Simulation summary

With MACE-MPA-0 (machine-learned potential), we obtain for ordered Ga0.5Al0.5As in Ima2 an atomic volume of 23.5 Å3/atom.
With DFT (LDA), we obtain for Al6CuPt2Ti3 in Imm2 ((010)-plane biaxial strain: +1%) an atomic volume of 14.7 Å3/atom.
With DFT-PBEsol, we obtain for ordered AlP0.75As0.25 in I-42m ((001)-plane biaxial strain: -0.5%) (remark: without LO-TO splitting) a highest phonon wavenumber at q = 0 (without LO–TO splitting) of 432 cm^-1.
Calculations on Ta2NbC3 in P-6m2 (-3% uniaxial strain along [0001]) with DFT (r2SCAN) yield an electronic DOS in a window of about ±0.4 eV centered on the Fermi energy of 0.389 states/eV per atom.
Calculations on TiO2-B (uniaxial [010] strain of -1.5%) with Buckingham (force field) yield an atomic volume of 11.9 Å3/atom. When unstrained TiO2 (P42/mnm) is measured, the volume is 10.41 Å³/atom (diffraction).
Calculations on ZrCd3 in Pm-3m with DFT-PBE yield a lattice constant a of 4.427 Å, a crystal density of 8.199 g/cc and a ⟨dNN⟩ of 3.131 Å.
Calculations on Hf4CN3 in Pm-3m with MACE-MPA-0 (machine-learned potential) yield a Hill shear modulus of 175.4 GPa, an aggregate Young's modulus Y (VRH) of 441.1 GPa, a C11 of 588.4 GPa, a C12 of 159.7 GPa, a C44 of 153.4 GPa and a polycrystalline Poisson's ratio ν (Hill average) of 0.257.
With optB88-vdW, we obtain for arsenopyrite FeAsS ((100) in-plane biaxial strain of -3%, no out-of-plane cell relaxation) a calculated energy band gap of 0.85 eV. In experiments on unstrained FeAsS (P21/c), the band gap is 0.78 eV.